Simulation summary

LiHgB2C2 (P-3m1), at 4 GPa by PBE+D4 -> cell volume per atom 9.9 Å^3/atom
delafossite CuAlO2 (R-3m) by SevenNet-l3i5 (machine-learned potential) -> cell volume per atom 10.2 Å^3/atom; vs experiment: volume = 10.04 Å³/atom (diffraction)
lithium tantalum fluoride (LiTaF<sub>3</sub>) (P6<sub>3</sub>/mmc) by PET-OMat-S (machine-learned potential) -> cell volume per atom 18.0 Å^3/atom
cobalt nickel silicide (Co<sub>4</sub>NiSi<sub>10</sub>) (C2/m) by GFN1-xTB (tight binding) -> cell volume per atom 13.8 Å^3/atom
Fe-Co-Ni compound Fe<sub>7</sub>Co<sub>4</sub>Ni<sub>3</sub> (P4/mmm), at 4 GPa by DFT (PBEsol) -> cell volume per atom 10.8 Å^3/atom
Ti<sub>4</sub>Al<sub>2</sub>CN (P-3m1), -1% biaxial strain in the (0001) plane by SevenNet-0 (machine-learned potential) -> cell volume per atom 13.5 Å^3/atom
titanium niobium oxide (TiNbO<sub>4</sub>) (R-3m) by DFT (PBEsol) -> cell volume per atom 9.7 Å^3/atom
CsCl-type RuSi (Pm-3m) by r2SCAN meta-GGA -> cell volume per atom 12.3 Å^3/atom
rock-salt SnTe (Fm-3m), at 1 GPa by DFT-LDA -> cell volume per atom 29.9 Å^3/atom; vs experiment: SnTe (Fm-3m) at ambient pressure: volume = 31.45 Å³/atom (diffraction)
WMoO6 (Cmcm), Cmcm order with 67% unlike pairs by PET-OMAD-S (machine-learned potential) -> cell volume per atom 14.0 Å^3/atom
gallium aluminum nitride (Ga<sub>5</sub>AlN<sub>6</sub>) (Cm) by PET-OMat-S (machine-learned potential) -> cell volume per atom 11.6 Å^3/atom
chalcopyrite CuGaSe<sub>2</sub>, +1% uniaxial strain along [110] by DFT (PBEsol) -> cell volume per atom 21.6 Å^3/atom; vs experiment: unstrained CuGaSe2 (I-42d): volume = 21.76 Å³/atom (293 K, diffraction)
AsSbSTe<sub>2</sub> (R3m) by PBE+D3(BJ) -> cell volume per atom 26.5 Å^3/atom
SrCaHfTiO<sub>6</sub> (I-4) by DFT (PBEsol) -> cell volume per atom 12.2 Å^3/atom
scandium gallium aluminum nitride (Sc<sub>2</sub>Ga<sub>2</sub>Al<sub>3</sub>N<sub>7</sub>) (Cm), -1.2% biaxial strain in the (001) plane by DFT (PBEsol) -> cell volume per atom 9.4 Å^3/atom
delafossite CuInO<sub>2</sub> by PET-OMat-S+D3(BJ) (machine-learned potential) -> cell volume per atom 13.9 Å^3/atom; vs experiment: volume = 13.60 Å³/atom (diffraction)
TiSiC<sub>2</sub> (P3m1) by r2SCAN meta-GGA -> cell volume per atom 11.4 Å^3/atom
rubidium silver chloride (RbAgCl<sub>2</sub>) (P-3m1) by PBE+D3(BJ) -> cell volume per atom 27.4 Å^3/atom
vanadium aluminum oxide (VAlO<sub>3</sub>) (R32), +1% uniaxial strain along [11-20] by DFT (PBEsol) -> cell volume per atom 9.2 Å^3/atom
CaCo<sub>2</sub>CO (Fmmm) by DFT (PBE) -> cell volume per atom 14.4 Å^3/atom
scandium tin carbide (Sc<sub>3</sub>SnC) (Pm-3m) by DFT (PBEsol) -> cell volume per atom 18.0 Å^3/atom
niobium carbide (Nb<sub>4</sub>C<sub>3</sub>) (R3m) by MACE-MPA-0 (machine-learned potential) -> cell volume per atom 12.6 Å^3/atom
HfNbCN (P-6m2) by DFT-LDA -> cell volume per atom 13.1 Å^3/atom
niobium tungsten selenide (NbWSe<sub>4</sub>) (P-3m1) by PBE+D3(BJ) -> cell volume per atom 20.5 Å^3/atom